In the lab, Ca2SiO4 (P21/c) shows a volume of 12.36 Å³/atom (diffraction). DFT-r2SCAN predicts that Ca2SiO4 [Fddd] has an atomic volume of 13.1 Å^3/atom.
r²SCAN+D4 gives monoclinic SiH2S [P2_1/c, no. 14] an atomic volume of 15.0 Å^3/atom.
DFT-r2SCAN gives tetragonal ThZnSbN [P4/nmm, no. 129] an atomic volume of 21.2 Å^3/atom.
DFT-r2SCAN predicts that orthorhombic TaReCo2B2 [Pmn2_1, no. 31] (spin polarisation off) has an atomic volume of 10.2 Å^3/atom.
r²SCAN+rVV10 gives triclinic LiAg3Te2 [P-1, no. 2] an atomic volume of 22.3 Å^3/atom.
r²SCAN+rVV10 predicts that tetragonal barium tritelluride (BaTe3) [P-42_1m, no. 113] has an atomic volume of 35.0 Å^3/atom.
DFT-r2SCAN predicts that Ti6PtAuN2 [Fm-3m] has an atomic volume of 13.7 Å^3/atom.
DFT-r2SCAN predicts that hexagonal U3ZrSb5 [P6_3/mcm, no. 193] has an atomic volume of 26.5 Å^3/atom.
r²SCAN+rVV10 gives monoclinic V2ClF5 [C2/m, no. 12] an atomic volume of 15.0 Å^3/atom.
In experiments on KTaTe3 (P21/c), the volume is 33.06 Å³/atom (293 K, diffraction). r²SCAN+rVV10 gives orthorhombic KTaTe3 [Cmc2_1, no. 36] an atomic volume of 33.1 Å^3/atom.
r²SCAN+rVV10 predicts that trigonal Si4BC4S [P3m1, no. 156] has an atomic volume of 11.0 Å^3/atom.
r²SCAN+D4 gives tetragonal LaMoN3 [P4mm, no. 99] an atomic volume of 13.5 Å^3/atom.